compound, symmetry, case, lab value, method, theoretical band gap [eV]
C12H6N2O2S2, #14, -, -, rev-vdW-DF2, 1.04
ordered InP0.4As0.6, #119, (110) plane strained biaxially by -0.8%, "InP0.4As0.6 (alloy, F-43m): band gap 0.79 eV (film, 77 K, photoluminescence)", HSE06, 0.79
PbRuO3, #62, -, -, HSE06, 0.00
GaSc2N3, #63, (100) plane strained biaxially by -3%, -, HSE06, 2.24
CH7Ga3O, #2, "-3.6% biaxial strain parallel to (010), zero out-of-plane strain", -, r2SCAN+D3(BJ), 2.86
PbHfSiO5, #15, (100) plane strained biaxially by +1.5%, -, LDA, 3.38
Au2In2Sb, #164, -, -, HSE06, 0.00
Hf2CoMg, #216, -, -, HSE06, 0.00
Rh5Cu3, Cmmm, -, -, HSE12s, 0.00
V2MoSi, #40, -, -, SCAN, 0.00
HfZrVTe6, #146, -, -, PBEsol+DMFT, 0.00
As4Se2S3, #15, -, -, PBEsol+D3, 0.63
C6F8O4, #2, pressurized to 3 GPa, -, PBEsol+D3(BJ), 2.94
LuAu2, #191, under uniaxial strain of +2.4% in the [0001] direction, -, HSE06, 0.00
Ta3Ti5, #155, -, -, PBEsol, 0.00
Cs2Hg2Br2I3Cl, Pm, -, -, GW (G0W0 from HSE06), 4.31
La2Ni2SnSiP2, P4mm, -, -, r2SCAN, 0.00
LiSb3O8, #14, -, -, TASK, 2.65
Mo3WO12, Cm, +2% biaxial strain in the (001) plane, -, r2SCAN+rVV10, 2.32
CuSn2Sb3, #8, (001) plane strained biaxially by +0.5%, -, r2SCAN, 0.00
W4Ir2PtAg, Pmm2, -0.5% biaxial strain in the (001) plane, -, r2SCAN-L, 0.00
HfCuSiAs, #129, -, -, PBEsol, 0.00
IrCuS4, #10, -, -, vdW-DF-cx, 0.00
FeRh2Ge, #139, moments aligned in the same direction, -, r2SCAN, 0.00
3R graphite (carbon), -, -, C (phase not stated): band gap 5.3 eV, vdW-DF-cx, 0.00
ordered In0.6Ga0.4Sb0.8As0.2, #119, -, -, HSE06, 0.20
ScCr2AlO6, #146, under uniaxial strain of +1.6% in the [0001] direction, -, PBEsol, 1.47
Sn4PbSe5, #87, under uniaxial strain of +2.4% in the [100] direction, -, PBEsol, 0.00
C6H4BCl3N2Te, #12, at the lattice parameters of C6H4BCl3N2Se, -, DD-r2SCANH, 2.81
Ba2PbS3, P-3m1, P3m1 order with 33% unlike pairs, -, HSE06, 2.83
NbTiMoO6, #156, -, -, r2SCAN+rVV10, 0.00
CuV2O6 (copper(II) metavanadate), #2, "-2.4% biaxial strain parallel to (001), zero out-of-plane strain", -, HSE06, 3.42